DFT results

[DFT (PBEsol)] monoclinic Au2 Ca1 P1 [Cm, #8] (remark: without LO-TO splitting): highest Γ-point phonon frequency = 356 cm-1
[PBEsol0] monoclinic ZrO2, uniaxially strained by -3.6% along [010]: computed lowest direct bandgap = 6.292 eV [experiment: unstrained ZrO2 (monoclinic, P21/c): smallest direct gap = 5.3 eV (electron energy loss spectroscopy)]
[DFT-LDA] SbAsP6 [R3]: computed band gap E_g = 0.86 eV
[DFT (r2SCAN)] trigonal Ag2 In3 [P-3m1, #164]: atomic volume = 22.9 A^3/atom